## Zn2Ga2S5 (space group P1)
HSEsol results
calculated lowest direct bandgap: 2.82 eV
calculated band gap in the presence of spin-orbit coupling: 2.80 eV
density: 3.90 g/cm^3
E_hull (compound itself excluded from the hull): 35 meV atom⁻¹

## B2O7Si2 (space group No. 150)
r2SCAN meta-GGA results
average volume per atom: 15 Å^3/atom

## AgAl3Au2O6 (space group No. 12), (100) face
r2SCAN meta-GGA results
surface formation energy: 1.0 J/m2

## C12Cs2Te3 (space group No. 10)
r²SCAN+rVV10 results
magnetization M: 0.0 μB per atom

## In2P4SiZn (space group No. 82), (102) face
r²SCAN+rVV10 results
surface formation energy: 1.0 J/m2

## Al2Ca2Ge2Te (space group No. 156)
r2SCAN meta-GGA results
E_f: -0.8 eV per atom

## Cl3Ga (space group No. 14)
optB86b-vdW results
average volume per atom: 27 Å^3/atom
measured: Cl3Ga (C2/m): volume 29.31 Å³/atom (diffraction)

## Al19Pt8Y3 (space group No. 194)
r2SCAN meta-GGA results
density: 7.50 g/cm^3
E_hull (compound itself excluded from the hull): 15 meV atom⁻¹
atomisation energy per atom: 5.20 eV per atom
D(EF): 0.34 per eV per atom

## AgBiO2PbTe (space group No. 129)
HSE06 hybrid DFT results
calculated energy gap: 0.8 eV

## Ni5Ir10Au3 (space group P-3m1)
r2SCAN meta-GGA results
density: 18.63 g/cm^3
E_hull (compound itself excluded from the hull): 74 meV atom⁻¹
atomisation energy per atom: 5.76 eV per atom
D(EF): 0.88 per eV per atom

## AgIn2PdTe4 (space group No. 121)
r²SCAN+rVV10 results
density: 6.17 g/cm^3
E_hull (compound itself excluded from the hull): 110 meV atom⁻¹
atomisation energy per atom: 3.14 eV per atom
D(EF): 0.60 per eV per atom

## As3Pt10Te17 (space group No. 1)
r2SCAN meta-GGA results
magnetization M: 0.0 μB per atom

## HfMo2O8 (space group P-3m1)
DD-r²SCANH with spin-orbit coupling results
calculated energy gap: 5.9 eV

## K2S3SbSe2V (space group No. 62)
an optimally tuned hybrid with spin-orbit coupling results
calculated energy gap: 2.9 eV

## Al2CuN4V (space group No. 121)
r2SCAN meta-GGA results
magnetization M: 0.0 μB per atom

## Bi2SbTe3 (space group No. 164)
r²SCAN+rVV10 results
modulus of rigidity: 20 GPa
Young modulus: 50 GPa